| Compound | Space group | measured | Functional | Remark | Highest-frequency Γ mode without LO–TO splitting [1/cm] |
|---|---|---|---|---|---|
| Co3Nb2Ru3 | P-4m2 | - | PET-OMat-S (machine-learned potential) | without LO-TO splitting | 221 |
| trigonal tellurium | P3121 | highest zone-centre phonon 141 cm⁻¹ (Raman at room temperature) | PET-OMat-S+D3(BJ) (machine-learned potential) | without LO-TO splitting | 135 |